Calculated properties

- TiO2(B) (space group C2/m), -2% uniaxial strain along [010]: DFT-r2SCAN strain-induced change in total energy 4.002 meV atom⁻¹, stress along the uniaxial loading direction (positive for tension) -5.150 GPa
- cubic ordered Mo0.25W0.75 (space group No. 225), (001) in-plane biaxial strain of +2%: PET-MAD-S 1.6 (machine-learned potential) mean atomic volume 16.3 Å³/atom
- tetragonal InBP2 (space group No. 115): DFT-PBEsol (remark: doubtful: the gap is so narrow that the bands may be crossed or inverted) calculated band gap 0.04 eV
- orthorhombic IrNi2GeSi2 (space group No. 25), external pressure of 4 GPa: DFT-PBEsol mean atomic volume 12.3 Å³/atom
- ZrV5CN5 (space group P3m1), +1% biaxial strain in the (0001) plane: PET-OMat-S (machine-learned potential) strain-induced change in total energy 3.331 meV atom⁻¹, average in-plane stress (tensile positive) 5.621 GPa
- orthorhombic Ga2Al3N4As (space group No. 44): DFT (LDA) mean atomic volume 12.5 Å³/atom
- cubic AgPd2Ge (space group No. 225): DFT-PBE near-Fermi-level density of states (DOS, window half-width ≈ 0.2 eV) 0.484 states/eV per atom, ⟨vF⟩ 7.075 10⁵ m/s
- rhombohedral ordered InTe0.5S0.5 (space group No. 166): DFT-PBEsol near-Fermi-level density of states (DOS, window half-width ≈ 0.2 eV) 0.486 states/eV per atom, ⟨vF⟩ 7.297 10⁵ m/s
- cubic Fe2Ni (space group No. 225): DFT-PBEsol wavenumber of the lowest-lying optical phonon at the Brillouin zone centre (negative if imaginary) 197.7 cm⁻¹
- rhombohedral ordered Mg0.4Zn0.6O (space group No. 160): MACE-MPA-0 (machine-learned potential) G_Hill 44.25 GPa, VRH Young's modulus 118.8 GPa, elastic modulus C11 191.8 GPa, elastic modulus C12 107.0 GPa, elastic modulus C13 80.19 GPa, elastic modulus C33 210.3 GPa
- monoclinic V3Pd10Tl9 (space group No. 12): DFT-PBE largest on-site spin moment 2.390 Bohr magnetons
- trigonal C2Si (space group No. 156), (0001) in-plane biaxial strain of -1.2%: CHGNet 0.3.0 (machine-learned potential) mean atomic volume 8.5 Å³/atom
- hexagonal Ga2ScN3 (space group No. 186), constrained to the Ga2AlN3 lattice: DFT-HSE06 calculated band gap 3.96 eV
- tetragonal NaAg2AsS4 (space group No. 121): SevenNet-l3i5 (machine-learned potential) mean atomic volume 24.1 Å³/atom
- cubic SrFeO3: DFT (LDA) total magnetic moment per atom 0.67 Bohr magnetons per atom [measured: saturation moment per atom = 0.7 μB (in a saturating field, 4 K, pulsed-field magnetization along [111])]
- rhombohedral CuAlC2O6 (space group No. 148), (0001) in-plane biaxial strain of -0.75%: MACE-MPA-0 (machine-learned potential) strain-induced change in total energy 0.901 meV atom⁻¹, average in-plane stress (tensile positive) -1.998 GPa
- monoclinic Y3Sc2BN6 (space group No. 8): SevenNet-0 (machine-learned potential) mean atomic volume 13.0 Å³/atom
- monoclinic Ge2Si5C5 (space group No. 8), external pressure of 12 GPa: DFT-r2SCAN (remark: doubtful: the cells may differ in a second way, such as a distortion that only some of them made, so their differences needn't come from the stated change) near-Fermi-level density of states (DOS, window half-width ≈ 0.4 eV) 0.236 states/eV per atom
- Ga4As3P (space group P-43m): PBE+D3(BJ) E_form -0.34 eV/atom
- rhombohedral ordered Ga0.5Al0.5P0.5Sb0.5 (space group No. 160): PW91 mean atomic volume 25.1 Å³/atom
- rhombohedral ordered Sn0.2Si0.8 (space group No. 160): PET-OMat-S (machine-learned potential) (remark: without LO-TO splitting) maximum zone-center phonon frequency (no LO-TO splitting) 474 cm⁻¹
- monoclinic Al3As2Sb (space group No. 6): MACE-MPA-0+D3(BJ) (machine-learned potential) (remark: without LO-TO splitting) maximum zone-center phonon frequency (no LO-TO splitting) 353 cm⁻¹
- tetragonal AuTlSe2 (space group No. 119), (001) in-plane biaxial strain of +0.5%: LAK near-Fermi-level density of states (DOS, window half-width ≈ 0.2 eV) 0.727 states/eV per atom, ⟨vF⟩ 3.824 10⁵ m/s
- orthorhombic CoMo2 (space group No. 69): LAK (remark: doubtful: it includes the strain energy of another functional's geometry) E_form 0.33 eV/atom